Computed values

Li9BiSb2 [Immm] by HSE06 -> volume per atom 17.7 Å³/atom
YAl3O6 [R-3, No. 148] by MS-B86bl -> volume per atom 10.7 Å³/atom
rock salt cadmium selenide by MS2 -> volume per atom 22.7 Å³/atom; vs experiment: CdSe (P63mc): volume = 28.05 Å³/atom (diffraction)
MgZnSi [P63/mmc] by r²SCAN -> volume per atom 17.8 Å³/atom